{"formula": "Fe6O7", "sg": "C2", "xc": "r²SCAN+U+rVV10", "crystallographic density Dx [g/cm³]": 5.24}
{"formula": "In₃Al₇Sb₁₀ (indium aluminum antimonide)", "sg": "#21", "case": "(061) face", "xc": "r²SCAN+rVV10", "surface formation energy [J m-2]": 0.75}
{"formula": "RhCuZn2Sb2", "sg": "I-42d", "xc": "RPBE", "remark": "relaxed again to a volume 8% larger than its try's", "hydrogen adsorption energy calculated with the RPBE functional [eV]": -0.08}
{"formula": "Ga₃Cu₃Ir₇Ti₇Li₃Sb₄", "sg": "#146", "xc": "DFT-r2SCAN", "electronic part of the relative permittivity at the r²SCAN level": 21.16}
{"formula": "NbNiAl", "sg": "F-43m", "xc": "DFT-r2SCAN", "E_f [eV atom⁻¹]": -0.40}
{"formula": "W-Al compound W₃Al", "sg": "#129", "xc": "DFT-PBEsol", "magnetization M [μ_B/atom]": 0.00}
{"formula": "CaDyScO4", "sg": "Pnma", "xc": "DFT-r2SCAN", "remark": "4f moments left out", "magnetization M [μ_B/atom]": 0.00}
{"formula": "monoclinic samarium(III) oxide", "xc": "r²SCANh", "remark": "4f levels left out", "calculated E_gap [eV]": 5.10, "lab value": "Sm2O3 (B-form, C2/m): optical gap = 5.04 eV (film, 298 K, UV absorption edge)"}
{"formula": "CaZr4O9", "sg": "C2/m", "xc": "DFT-HSE06", "calculated minimum vertical gap between the valence and conduction bands [eV]": 3.46, "calculated band gap in the presence of spin-orbit coupling [eV]": 3.46}
{"formula": "Ag₇Ga₆Te₁₃ (silver gallium telluride)", "sg": "#5", "xc": "DFT-r2SCAN", "E_f [eV atom⁻¹]": -0.30}
{"formula": "GaB₄As₅", "sg": "#82", "xc": "r²SCAN+rVV10", "magnetization M [μ_B/atom]": 0.00}
{"formula": "Ba₂Ge₃Si", "sg": "#62", "xc": "DFT-HSE06", "calculated minimum vertical gap between the valence and conduction bands [eV]": 1.22}
{"formula": "Ta2Ni3Pd3", "sg": "P21/m", "xc": "DFT-r2SCAN", "average volume per atom [Å3/atom]": 13.7}
{"formula": "In3Zr6N4", "sg": "P-6m2", "case": "(0001) surface", "xc": "DFT-r2SCAN", "WF [eV]": 4.03}
{"formula": "TlSi₂₄As₈", "sg": "#164", "xc": "DFT-r2SCAN", "B0 [GPa]": 34}
{"formula": "monoclinic Li2ZrO3", "sg": "C2/c", "case": "start: r²SCAN", "xc": "GW (G0W0@r²SCAN)", "calculated E_gap [eV]": 6.32, "lab value": "smallest direct gap = 5.5 eV (powder, UV-vis diffuse reflectance)"}
{"formula": "melilite-type ZnBa₂Ge₂OS₆", "xc": "DFT-r2SCAN", "calculated minimum vertical gap between the valence and conduction bands [eV]": 2.65}
{"formula": "manganese monoarsenide", "sg": "#225", "xc": "DFT-r2SCAN", "B0 [GPa]": 82, "lab value": "MnAs (P63/mmc): bulk modulus = 28.8 GPa (single crystal, Reuss value from compliances measured by Dörfler and Bärner)"}
{"formula": "Mg₂AlO₅B (201)", "sg": "#55", "xc": "r²SCAN+rVV10", "remark": "may be polar", "surface formation energy [J m-2]": 1.75}
{"formula": "Cu₅O₅N", "sg": "#2", "xc": "r²SCAN+U+rVV10", "rigidity modulus [GPa]": 25, "tensile modulus [GPa]": 67}
{"formula": "Ir-Au-Be compound Ir₁₀Au₂₂Be₁₅", "sg": "#6", "case": "(001) face", "xc": "DFT-r2SCAN", "Ead (intact H₂O, r2SCAN) [eV]": -0.22}
{"formula": "Sc₂KAsS₂", "sg": "#194", "xc": "r²SCAN+rVV10", "rigidity modulus [GPa]": 42, "tensile modulus [GPa]": 103}
{"formula": "ZnRhO₃ (zinc rhodium oxide)", "sg": "#12", "xc": "DFT-r2SCAN", "average volume per atom [Å3/atom]": 11.2}
{"formula": "Zr₃TiO (zirconium titanium oxide)", "sg": "#221", "xc": "DFT-r2SCAN", "elongation of the equilibrium crystal habit": 1, "flatness of the equilibrium crystal habit": 1, "percentage of total facet area from the dominant form in the equilibrium morphology [%]": 41, "area-weighted mean surface energy from the Wulff construction [J m-2]": 1.78, "energy of formation for a particle 5 nanometres in size [eV atom⁻¹]": -0.904, "equilibrium crystal shape (ECS) sphericity Ψ": 0.94}
{"formula": "LaAg₂AlS₄ (lanthanum silver aluminum sulfide)", "sg": "#23", "xc": "DFT-r2SCAN", "magnetization M [μ_B/atom]": 0.00}
{"formula": "Ag", "sg": "Pmm2", "case": "no spin", "xc": "r²SCAN+rVV10", "average volume per atom [Å3/atom]": 17.6, "lab value": "Ag (Fm-3m): volume = 17.06 Å³/atom (diffraction)"}
{"formula": "ZrY₂Ba₂Li₃KO₉", "sg": "#20", "xc": "DFT-r2SCAN", "magnetization M [μ_B/atom]": 0.00}
{"formula": "Fe7Co11", "sg": "P4/mmm", "xc": "DFT-r2SCAN", "B0 [GPa]": 201}
{"formula": "VLi₆O₅Cl", "sg": "#216", "case": "ion: Li, by: vacancy, directions: 3", "xc": "a search for hops corrected in HSE06 (with a learned potential, which alone relaxed some or all structures)", "Li vacancy migration barrier for 3D diffusion (HSE06) [eV]": 0.28}
{"formula": "KNbSiO5", "sg": "P21/c", "xc": "DFT-r2SCAN", "crystallographic density Dx [g/cm³]": 3.80, "cohesive energy [eV atom⁻¹]": 6.10}
{"formula": "Sc₃ZrP₄ (scandium zirconium phosphide)", "sg": "#194", "xc": "DFT-r2SCAN", "magnetization M [μ_B/atom]": 0.00}
{"formula": "ZnHfTa₂O₈ (zinc hafnium tantalum oxide)", "sg": "#3", "xc": "DFT-HSE06", "static dielectric constant": 24.1}